DFT results

Calculations on ZrCu2Ni2Ga (space group Imm2) with DFT (PBEsol) yield a formation energy of -0.33 eV/atom.
With DFT (r2SCAN), we obtain for rock-salt YN (space group Fm-3m) (-1.5% uniaxial strain along [001]) a lowest optical-branch frequency at the BZ center (negative for an imaginary mode) of 174.5 cm-1.
Calculations on MgCd2AsClI2 (space group Pm) (on the lattice of MgZn2AsClI2) with hybrid DFT (HSE06) yield a calculated band-gap energy of 1.64 eV.
Calculations on RuMo<sub>2</sub>Nb<sub>3</sub> (space group P4/mmm) with PET-OMAD-S (machine-learned potential) yield a shear modulus (VRH average) of 70.22 GPa, a Young's modulus (Voigt–Reuss–Hill average) of 190.0 GPa, a c<sub>11</sub> of 344.4 GPa, a c<sub>12</sub> of 162.4 GPa, a c<sub>13</sub> of 137.3 GPa and a c<sub>33</sub> of 370.2 GPa.
With hybrid DFT (HSE06), we obtain for Y<sub>2</sub>O<sub>2</sub>Te (space group I4/mmm) (under uniaxial strain of +0.8% in the [100] direction) a calculated direct gap E<sub>g</sub>,dir of 2.975 eV, an E<sub>strained</sub> − E<sub>unstrained</sub> of 0.643 meV atom⁻¹ and a σ<sub>uniaxial</sub> (tensile > 0) of 1.438 GPa.
Calculations on K2LiAlH6 (space group Fm-3m) (+0.8% biaxial strain in the (001) plane) with WC yield an E<sub>strained</sub> − E<sub>unstrained</sub> of 0.202 meV atom⁻¹ and a mean in-plane stress σ<sub>∥</sub> (positive = tensile) of 0.487 GPa.
Calculations on AuNiTe2 (space group R-3m) with DFT (PBEsol) yield a bulk modulus K of 99 GPa.
With DFT (PBEsol), we obtain for B<sub>2</sub>Si<sub>3</sub>GeP<sub>2</sub> (space group C2) a Vickers hardness H<sub>V</sub> from an empirical formula of 13.91 GPa, an isotropic aggregate V<sub>P</sub> of 8.664 km s⁻¹, a polycrystalline transverse sound velocity of 5.344 km s⁻¹ and a Debye temperature (elastic) of 704.4 K.
With MACE-MPA-0 (machine-learned potential), we obtain for RhSrP (space group P-6m2) a formation energy of -0.96 eV/atom.
Calculations on ThMg<sub>2</sub>S<sub>4</sub> (space group Cmmm) with SevenNet-l3i5 (machine-learned potential) yield a lowest optical-branch frequency at the BZ center (negative for an imaginary mode) of 61.42 cm-1.
Calculations on GaB3As4 (space group R3m) (at 10 GPa) with PET-MAD-S 1.6 (machine-learned potential) yield a volume per atom of 14.5 Å^3/atom.
With SG4, we obtain for CoIrTiGe (space group I-4m2) (under uniaxial strain of +2% in the [001] direction) (remark: without LO-TO splitting) a highest-frequency Γ mode without LO–TO splitting of 301 cm-1.
With SevenNet-0 (machine-learned potential), we obtain for Y<sub>2</sub>La<sub>3</sub>Cd (space group P4/mmm) a volume per atom of 33.9 Å^3/atom.
With PET-MAD-S 1.6+D3(BJ) (machine-learned potential), we obtain for Al<sub>4</sub>PAs<sub>3</sub> (space group P-4m2) ((001) biaxial strain, ε = +1%) a volume per atom of 22.2 Å^3/atom.
With DFT (r2SCAN), we obtain for Nb8AsP7 (space group Cmm2) (at 6 GPa) a lowest optical-branch frequency at the BZ center (negative for an imaginary mode) of 94.02 cm-1.
With PBEsol+DMFT, we obtain for VTaAl6 (space group P4/mmm) a largest long-lived d-shell local moment in the paramagnetic state of 0.148 μ_B, a largest instantaneous d-electron local moment of 1.836 μ_B and a quasiparticle mass renormalization of 1.149.
With BEEF-vdW, we obtain for Ge5SSeTe3 (space group R3m) a volume per atom of 35.1 Å^3/atom.
With DFT (r2SCAN), we obtain for wurtz-stannite Cu<sub>2</sub>MgSiS<sub>4</sub> ((010) biaxial strain, ε = -3.6%) an ε(0) of 8.0.
With SevenNet-l3i5 (machine-learned potential), we obtain for Al<sub>7</sub>Pd<sub>5</sub> (space group I4mm) a lowest optical-branch frequency at the BZ center (negative for an imaginary mode) of 58.26 cm-1.
With hybrid DFT (HSE06), we obtain for Pd<sub>3</sub>Ti<sub>2</sub>ZrSi<sub>3</sub> (space group P3m1) a ρ<sub>calc</sub> of 6.351 g/cc, an avg. NN distance r<sub>NN</sub> of 2.519 Å, a lattice parameter a of 4.173 Å, a c-axis lattice parameter of 10.24 Å and a mean Pd-site bond distance (CN = 8) of 2.557 Å.
With DFT (r2SCAN), we obtain for Sc<sub>8</sub>Te<sub>7</sub>S<sub>5</sub> (space group C2) a ρ<sub>calc</sub> of 4.437 g/cc, an avg. NN distance r<sub>NN</sub> of 2.668 Å, a lattice parameter a of 10.84 Å, a lattice constant b of 8.149 Å, a c-axis lattice parameter of 13.11 Å and a cell angle beta (conventional cell) of 114.1 degrees.
With DFT (r2SCAN), we obtain for Nb<sub>2</sub>HfN (space group P4/nmm) a ρ<sub>calc</sub> of 10.41 g/cc, an avg. NN distance r<sub>NN</sub> of 2.327 Å, a lattice parameter a of 3.277 Å, a c-axis lattice parameter of 11.24 Å and a mean first-shell distance ⟨R⟩ for the Nb site of 2.753 Å.
Calculations on In<sub>6</sub>NP<sub>2</sub>As<sub>3</sub> (space group P3m1) ((0001) biaxial strain, ε = -1%) with PET-OMAD-S (machine-learned potential) (remark: without LO-TO splitting) yield a highest-frequency Γ mode without LO–TO splitting of 501 cm-1.
Calculations on TiCu<sub>2</sub>As<sub>2</sub> (space group P-3m1) with MACE-MPA-0 (machine-learned potential) yield a bulk modulus K of 100 GPa.
With r2SCAN+D3(BJ), we obtain for SiP (space group C2/m) (remark: without LO-TO splitting) a highest-frequency Γ mode without LO–TO splitting of 556 cm-1. As measured, SiP (Cmc21) has a highest zone-centre phonon of 554 cm⁻¹ (polarised Raman).
With WC, we obtain for Zr5Co4Cu (space group P4/mmm) a DOS within ~0.2 eV of E<sub>F</sub> of 1.128 states/eV per atom.
Calculations on SrPbCl2I2 (space group P-1) with hybrid DFT (HSE06) yield a calculated band-gap energy of 3.82 eV.
Calculations on zinc-blende MgSe (space group F-43m) (+0.8% biaxial strain in the (001) plane) with DD-r2SCANH yield a calculated direct gap E<sub>g</sub>,dir of 4.410 eV. In experiments on unstrained MgSe (zincblende, F-43m), the band gap is 4.0 eV.
Calculations on InTi<sub>3</sub>B<sub>4</sub> (space group Pmmm) with hybrid DFT (HSE06) yield a lowest optical-branch frequency at the BZ center (negative for an imaginary mode) of 138.7 cm-1.
With rev-vdW-DF2, we obtain for NbW<sub>2</sub>CN<sub>2</sub> (space group Imm2) a DOS within ~0.4 eV of E<sub>F</sub> of 0.350 states/eV per atom.
Calculations on LaBrI<sub>2</sub> (space group Cmcm) ((010) biaxial strain, ε = -1.5%) with HSE06+D3 yield a maximum first-shell bond length around iodine of 3.373 Å and an out-of-plane strain ε<sub>⊥</sub> for the (010) orientation of 0.859 %.
Calculations on BiSeCl (space group P2<sub>1</sub>/m) with rVV10 (remark: without LO-TO splitting) yield a highest-frequency Γ mode without LO–TO splitting of 177 cm-1.